DFT results

GGA-PBE gives CaSnS3 (space group P4mm) (fixed CaTiS3 cell) a mean nearest-neighbour distance of 2.498 Å and a mean Sn-site bond distance (CN = 5) of 2.472 Å.
WC gives CeNi2Si2 (space group I4/mmm) a N(E) within ~0.2 eV of EF of 1.075 states/eV per atom.
GGA-PBEsol gives PbAl2ZrO6 (space group R32) a heat of formation of -2.64 eV per atom.
HSE06@PBE predicts that a two-dimensional crystal of KBiCl4 (fixed AgBiCl4 cell) has an E_vac − E_VBM of 8.20 eV.
DFT-LDA predicts that TiNb (space group Cmmm) ((010) plane strained biaxially by +3%) has a theoretical electronic band gap of 0.00 eV.
r²SCAN predicts that NaTaN2 (space group R-3m) has a heat of formation of -0.87 eV per atom.
B3LYP gives Cu2GaAlO4 (space group P-3m1) (uniaxial [0001] strain of +2%) a theoretical electronic band gap of 3.17 eV. Experiment gives unstrained CuAl0.5Ga0.5O2 (alloy, R-3m) a band gap of 2.84 eV (optical absorption).
EAM (force field) gives NiAgCu2 (space group P2) ((001) plane strained biaxially by +3%) a strain energy per atom of 11.77 meV/atom and a half-trace of the in-plane stress tensor (compression negative) of 4.338 GPa.
PET-MAD-S 1.6 (machine-learned potential) gives TiTaNb2N4 (space group P3m1) a frequency of the lowest Γ-point optical mode (negative values denote imaginary frequencies) of 104.3 cm-1.
r²SCAN+rVV10 gives NbReS2Te2 (space group Pmn21) ((001) plane strained biaxially by +2.4%) a N(E) within ~0.4 eV of EF of 0.391 states/eV per atom.
GGA-PBEsol predicts that GaAl2As3 (space group P3m1) (remark: without LO-TO splitting) has a highest-frequency Γ mode without LO–TO splitting of 369 cm-1.
PET-MAD-S 1.6 (machine-learned potential) predicts that ScInN2 (space group R-3m) (remark: without LO-TO splitting) has a highest-frequency Γ mode without LO–TO splitting of 608 cm-1.
PBE+D3(BJ) gives NbW2MoSe8 (space group Pmm2) (-2.4% uniaxial strain along [001]) a strain energy per atom of 6.714 meV/atom and a uniaxial normal stress (compression negative) of -4.476 GPa.
PW91 predicts that Ru5Cu2Al3 (space group P2/m) (at 20 GPa) has a volume of 12.4 Å^3/atom.
HSE06@PBE gives AlGa3P4 (space group P-43m) ((001) plane strained biaxially by -1.2%) a theoretical Eg (direct) of 2.180 eV.
GGA-PBE gives Au3Pd (space group Pmmn) a N(E) within ~0.2 eV of EF of 0.288 states/eV per atom.
GGA-PBE gives B2 CdAu a heat of formation of -0.17 eV per atom. Experiment gives CdAu (Pm-3m) a formation enthalpy of -37.8 kJ/mol, or -0.196 eV/atom.
GGA-PBE gives GeHf5N8 (space group R-3m) a volume of 12.9 Å^3/atom.
GGA-PBEsol gives HfN (space group P63/mmc) (uniaxial [0001] strain of +1.6%) a N(E) within ~0.2 eV of EF of 0.288 states/eV per atom.
MACE-MPA-0 (machine-learned potential) gives BaTl2 (space group P63/mmc) a heat of formation of -0.38 eV per atom.
PBE+D3(BJ) gives a two-dimensional crystal of In8Te2Se5S (ΔL/L0 = +3% along the in-plane direction orthogonal to a shortest lattice vector, other dimensions clamped) an electron effective mass m* of 0.17 m0.
rev-vdW-DF2 predicts that Mo4SeTe7 (space group P3m1) (uniaxial [1-100] strain of -0.5%) has a cell parameter a of 3.505 Å, a c of 27.98 Å, a D_calc of 7.538 g/cm3, a mean nearest-neighbour distance of 2.704 Å, a shortest Mo–X distance (X in the first shell) of 2.573 Å and a maximum distance from Mo to its first-shell neighbors of 2.743 Å.
DFT-LDA gives WReS2Se2 (space group P-6m2) a N(E) within ~0.2 eV of EF of 0.483 states/eV per atom.
GGA-PBE gives Li4Tl2CS (space group R-3m) a D_calc of 5.460 g/cm3, a mean nearest-neighbour distance of 2.502 Å, a cell parameter a of 3.839 Å, a c of 34.36 Å and a mean S-site bond distance (CN = 8) of 2.425 Å.
GGA-PBE gives YIn3N4 (space group Cmmm) a maximum distance from N to its first-shell neighbors of 2.412 Å.
GGA-PBEsol predicts that CoAuSi2As2 (space group R3m) has a volume of 16.5 Å^3/atom.
GGA-PBE predicts that RuMoS5 (space group I4mm) has a heat of formation of 0.13 eV per atom.
WC gives Li8PbO6 (space group R-3) ([0001] axis strained by +1.6%, remaining dimensions unchanged) a strain energy per atom of 1.179 meV/atom and a uniaxial normal stress (compression negative) of 2.434 GPa.
GGA-PBEsol gives Ti6AlSiC4 (space group P-6m2) (-2.25% biaxial strain in the (0001) plane) a N(E) within ~0.4 eV of EF of 0.324 states/eV per atom and a half-trace of the in-plane stress tensor (compression negative) of -10.05 GPa.
GGA-PBE gives RbKCl2 (space group P4/mmm) (uniaxial [100] strain of +1.5%) a strain energy per atom of 0.432 meV/atom and a uniaxial normal stress (compression negative) of 0.263 GPa.
GGA-PBEsol predicts that Ga5Te3S2 (space group I4/mmm) has a N(E) within ~0.2 eV of EF of 0.348 states/eV per atom.
PET-OMat-S (machine-learned potential) predicts that Mg2ZnSTe2 (space group P3m1) has an arithmetic mean of the Voigt and Reuss shear moduli of 13.29 GPa, a Young's modulus (Voigt–Reuss–Hill average) of 35.81 GPa, a c11 of 54.68 GPa, a c12 of 29.64 GPa, a c13 of 26.46 GPa and a c33 of 80.33 GPa.